Computed values

| crystal | symmetry | case | method | remark | result | measured |
|---|---|---|---|---|---|---|
| Pd<sub>2</sub>In<sub>3</sub> | P-3m1 | - | HSE | - | formation energy -0.66 eV atom⁻¹ | formation enthalpy -276.2 kJ/mol, or -0.5726 eV/atom (powder, 320 K, liquid-tin solution calorimetry) |
| NbRuIrCo | Pmmm | 1.5 GPa | HISS | without LO-TO splitting | highest Γ-point phonon frequency 247 1/cm | - |
| Ga<sub>3</sub>Al<sub>2</sub>As<sub>4</sub>Sb | R3m | with the lattice vectors of Ga<sub>3</sub>Al<sub>2</sub>P<sub>4</sub>Sb | PET-OMAD-S (machine-learned potential) | without LO-TO splitting | highest Γ-point phonon frequency 399 1/cm | - |
| CuInCl<sub>4</sub> | I-4 | - | vdW-DF3-opt2 | - | formation energy -0.98 eV atom⁻¹ | - |
| NbNi5 | F-43m | - | OFR2 | - | formation energy -0.21 eV atom⁻¹ | - |
| LaPd | Cmcm | - | HSE | - | formation energy -0.96 eV atom⁻¹ | formation enthalpy -150 kJ/mol, or -0.79 eV/atom (298 K, high temperature calorimetry) |
| CuAu-type InGaAs<sub>2</sub> | - | [001] axis strained uniaxially by +2% | HSE | - | calculated E<sub>g</sub> 0.57 eV | Ga0.5In0.5As (alloy): band gap 0.8 eV (polycrystal, 100 K, direct, n = 5e16 to 2.5e18 cm-3, photoconductivity) |
| rhombohedral LaAlO<sub>3</sub> | R-3c | - | r²SCAN | without LO-TO splitting | highest Γ-point phonon frequency 768 1/cm | - |
| Cs<sub>3</sub>K<sub>2</sub>AgSb<sub>2</sub> | R-3m | under biaxial strain of -4.5% in the (0001) plane | GGA-PBEsol | - | energy relative to the unstrained structure 22.71 meV/atom; average in-plane stress (tensile positive) -2.209 GPa | - |
| RuLaBa₂O₆ | P1̄, No. 2 | at 16 GPa | vdW-DF-cx | not the ground state | largest on-site spin moment 1.773 Bohr magnetons | RuLaBa2O6 (P-1) at ambient pressure: ordered moment 1.96 μB (powder, for Ru, neutron diffraction) |
| YSCl | Pmmn | - | HSE06+D3 | - | cell volume per atom 27.2 A^3/atom | - |
| YNi<sub>2</sub>Al | P6<sub>3</sub>/mmc | - | GGA-PBEsol | - | lowest q = 0 optical phonon frequency ν<sub>opt</sub> (minus sign if imaginary) 89.30 1/cm; phonon-limited in-plane resistivity ρ<sub>ab</sub> at 300 K 11.47 μΩ cm; c-axis ρ<sub>e</sub>-ph at 300 K 22.77 μΩ cm; electron-phonon coupling constant λ 0.289; electronic mean free path ℓ at 300 K 8.464 nm | - |
| CdHg<sub>3</sub>ZnS<sub>5</sub> | R3m | 0.5 GPa | Stillinger-Weber (force field) | without LO-TO splitting | highest Γ-point phonon frequency 449 1/cm | - |
| Ga3AlBP5 | R3m | -2.25% uniaxial strain along [11-20] | r²SCAN | - | lowest q = 0 optical phonon frequency ν<sub>opt</sub> (minus sign if imaginary) 64.05 1/cm | - |
| SnSi<sub>5</sub>C<sub>6</sub> | P3m1 | - | r²SCAN | - | shear sound speed (polycrystalline) 6.442 km/s; Θ<sub>D</sub> (elastic) 943.3 K | - |
| LaNi3ZnAl | P2/m | - | HSE | - | cell volume per atom 15.7 A^3/atom | - |